Computed values

[HSE12] MgGa2Te4 (C2) (remark: doubtful: it includes the strain energy of another functional's geometry): energy relative to the ordered I-42m structure = -25.55 meV per atom
[PBEsol] Ta3Os (Pm-3n): density of states within about 0.2 eV of the Fermi energy = 0.579 states/eV per atom
[PBEsol] Cr4MoN3 (P63/mmc) (remark: not the ground state; doubtful): magnetic moment per atom = 0.42 μ_B/atom
[HSE06] La4GePTe2 (P2/m): calculated E_gap = 0.00 eV
[PBEsol] Pt4PdNi5 (P4/mmm): magnetic moment per atom = 0.52 μ_B/atom
[r²SCAN] diplatinum silicide (I4/mmm), [110] axis strained uniaxially by -1%: density of states within about 0.2 eV of the Fermi energy = 0.229 states/eV per atom, mean Fermi speed = 11.50 10⁵ m/s, strain-induced change in total energy = 1.865 meV per atom, axial stress under uniaxial loading (tensile positive) = -3.917 GPa
[r²SCAN] Ti3Cu4 (I4/mmm), -1.6% uniaxial strain along [001]: average lateral strain = 0.551 %
[SevenNet-l3i5 (machine-learned potential)] cobalt monotelluride (I4/m): average volume per atom = 19.2 A^3/atom
[r²SCAN] copper cadmium tin selenide (C2): average volume per atom = 24.6 A^3/atom; vs experiment: Cu2CdSnSe4 (I-42m): volume = 24.26 Å³/atom (diffraction)
[r²SCAN] BeZnTe2 (I-42d): CBM effective mass = 0.35 mₑ
[r²SCAN] SrCu2BiF8 (P-1), lattice parameters set to SrAg2BiF8 values: average nearest-neighbor distance = 2.103 Å, mean distance d_avg of the 4 nearest atoms from the Cu site = 2.064 Å
[r²SCAN] trimagnesium dinitride (P63/mmc): compression modulus = 119 GPa
[PET-OMat-S+D3(BJ) (machine-learned potential)] C4H5N3O5 (P-1), external pressure of 3 GPa: average volume per atom = 8.4 A^3/atom; vs experiment: C4H5N3O5 (P-1) at ambient pressure: volume = 9.84 Å³/atom (170 K, diffraction)
[r²SCAN+rVV10] Al2CF2 (R-3m) (remark: doubtful): harmonic mean of the directional hole effective masses = 0.545 mₑ
[r²SCAN] Ba2FeNi3P8 (P-4m2): E_f = -0.70 eV atom⁻¹
[r²SCAN] V3IrRh (Cmmm): average volume per atom = 13.6 A^3/atom
[PBEsol] Hf6Al2O (P-3m1): density of states within about 0.2 eV of the Fermi energy = 0.936 states/eV per atom
[PBEsol] WCo4Au4 (Cm): magnetic moment per atom = 0.37 μ_B/atom
[SevenNet-l3i5 (machine-learned potential)] dicobalt silicide (P63/mmc): E_f = -0.44 eV atom⁻¹; vs experiment: Co2Si (Pnma): formation enthalpy = -115 kJ/mol, or -0.399 eV/atom (298 K)
[optB88-vdW] SnReS4 (P2/m), lattice parameters set to SnReSe4 values: magnetic moment per atom = 0.15 μ_B/atom
[HSE06] trirutile magnesium ditantalate, under uniaxial strain of +3% in the [110] direction, other dimensions fixed: CBM effective mass = 1.72 mₑ
[PBEsol+DMFT] NbTi2O6 (P-31m): largest long-lived d-shell local moment in the paramagnetic state = 0.186 μB, largest instantaneous d-shell magnetic moment = 1.213 μB, quasiparticle mass renormalisation = 1.178
[r²SCAN+D3(BJ)] carbon dioxide-III (Cmce) (remark: doubtful: two programs disagree under rVV10): average volume per atom = 13.9 A^3/atom; vs experiment: CO2 (Pa-3): volume = 14.82 Å³/atom (150 K, diffraction)
[PBEsol+U] TbPdC2 (Amm2): magnetic moment per atom = 1.55 μ_B/atom